DFT results

Formula	Space group	Case	Functional	Remark	Result	expt.
triclinic C7H9NO6S	P-1, triclinic	at 1 GPa	r²SCAN+D3(BJ)	-	longest center-to-vertex distance in the S coordination polyhedron 1.570 Å; volumetric change -4.251 %	-
D024 TiPt3	P63/mmc, hexagonal	+0.5% biaxial strain parallel to (10-10)	DFT-r2SCAN	-	V/N 15.2 A^3/atom	unstrained TiPt3 (P-3m1): volume = 14.61 Å³/atom (diffraction)
trigonal RbHgTlCl6	P312, trigonal	keeping the CsHgTlCl6 lattice	BLYP	-	conduction-band effective mass 0.80 mₑ	-
tetragonal ZnCd2Sn3O6	P4mm, tetragonal	at 6 GPa	rev-vdW-DF2	-	volumetric change -13.98 %	-
Co	Fm-3m	-3% uniaxial strain along [001]	DFT (LDA)	-	V/N 9.9 A^3/atom	unstrained Co (Fm-3m): volume = 11.13 Å³/atom (diffraction)
monoclinic Ge3Se4	C2/m, monoclinic	-1.6% biaxial strain parallel to (010)	DFT-r2SCAN	-	density of electronic states g(E) within roughly 0.2 eV on either side of the Fermi level 0.344 states/eV per atom; E(ε) − E(0) 3.785 meV per atom; average in-plane normal stress (+ tensile, − compressive) -1.558 GPa	-
tetragonal YHfZr6Cu4	I4mm, tetragonal	-	DFT-r2SCAN	-	ρ 7.500 g/cm3; average nearest-neighbor distance ⟨d_NN⟩ 2.859 Å; cell parameter a 4.575 Å; lattice parameter c 22.61 Å; average distance from the Hf site to its 13 nearest neighbors 3.154 Å	-
tetragonal MgZrCoIn	P42/mmc, tetragonal	-	DFT-PBEsol	-	density of electronic states g(E) within roughly 0.4 eV on either side of the Fermi level 0.728 states/eV per atom; spin polarisation near the Fermi level 8.80 %; largest local spin magnetic moment μ_spin 0.255 μB; relative energy vs. F-43m ordering 139.0 meV per atom	-
orthorhombic HfCuGa2	Cmcm, orthorhombic	-	DFT-r2SCAN	-	ρ 10.12 g/cm3; average nearest-neighbor distance ⟨d_NN⟩ 2.583 Å; cell parameter a 3.977 Å; lattice constant b 9.898 Å; lattice parameter c 6.358 Å; average distance from the Hf site to its 17 nearest neighbors 3.091 Å	-
tetragonal FePdAl2	P4/mmm, tetragonal	keeping the FeNiAl2 lattice	PBEsol+SOC	-	density of electronic states g(E) within roughly 0.2 eV on either side of the Fermi level 0.250 states/eV per atom	-
perovskite TlMnF3	-	ε_[001] = -2%, uniaxial	LDA+U	-	conduction-band effective mass 0.44 mₑ	-
MgPt4PdSb	P4/mmm	+0.75% biaxial strain in the (001) plane	DFT-HSE06	-	density of electronic states g(E) within roughly 0.2 eV on either side of the Fermi level 0.259 states/eV per atom	-
orthorhombic MnFeSn	Pnma, orthorhombic	-	optPBE-vdW	-	density of electronic states g(E) within roughly 0.4 eV on either side of the Fermi level 0.788 states/eV per atom; spin polarisation near the Fermi level -36.58 %; largest local spin magnetic moment μ_spin 2.690 μB	-
tetragonal Ta2CrCo	P4/mmm, tetragonal	-	PET-OMat-S (machine-learned potential)	-	stiffness matrix element C44 60.54 GPa; VRH Poisson's ratio 0.346; v_L (polycrystal) 4.773 km/s; speed of sound (shear waves, polycrystal) 2.316 km/s; Debye temperature from elastic wave velocities 317.4 K	-
monoclinic CrNi2Te4	C2/m, monoclinic	-	MACE-MPA-0 (machine-learned potential)	-	polycrystalline shear modulus in the Voigt-Reuss-Hill approximation 31.81 GPa; Young's modulus (Voigt–Reuss–Hill average) 80.56 GPa; VRH Poisson's ratio 0.266; v_L (polycrystal) 3.662 km/s; speed of sound (shear waves, polycrystal) 2.067 km/s; Debye temperature from elastic wave velocities 245.6 K	-
trigonal Ir3RhPt2	P3m1, trigonal	-	DFT-PBEsol	-	formation energy per atom 0.08 eV per atom	-
rhombohedral Ag3Cu3Sn2	R3m, rhombohedral	at 1.5 GPa	DFT-r2SCAN	-	density of electronic states g(E) within roughly 0.2 eV on either side of the Fermi level 0.211 states/eV per atom	-
monoclinic La5Sn4	C2/m, monoclinic	-	DFT-r2SCAN	-	density of electronic states g(E) within roughly 0.2 eV on either side of the Fermi level 0.647 states/eV per atom	-
orthorhombic LuVPO	Pmma, orthorhombic	-	DFT-HSE06	-	longest center-to-vertex distance in the Lu coordination polyhedron 2.103 Å	-
triclinic MnZnF4	P-1, triclinic	-	PBEsol+DMFT	not the ground state	maximum long-time d-shell magnetic moment in the paramagnetic phase 4.919 μB; largest equal-time local magnetic moment of any d shell 4.927 μB	-
C3H5N9	P-1	-3% biaxial strain in the (001) plane	rVV10	-	E(ε) − E(0) 3.169 meV per atom; average in-plane normal stress (+ tensile, − compressive) -1.877 GPa	-
MnFe7	Fm-3m	-	HSE12s	-	V/N 13.7 A^3/atom	-
hexagonal CoIn8	P-62m, hexagonal	+1.5% biaxial strain parallel to (0001)	DFT-PBEsol	doubtful	E(ε) − E(0) 2.338 meV per atom	-
tetragonal Nb4MoGa	P4/mcc, tetragonal	keeping the Hf4MoGa lattice	OFR2	-	density of electronic states g(E) within roughly 0.4 eV on either side of the Fermi level 1.180 states/eV per atom	-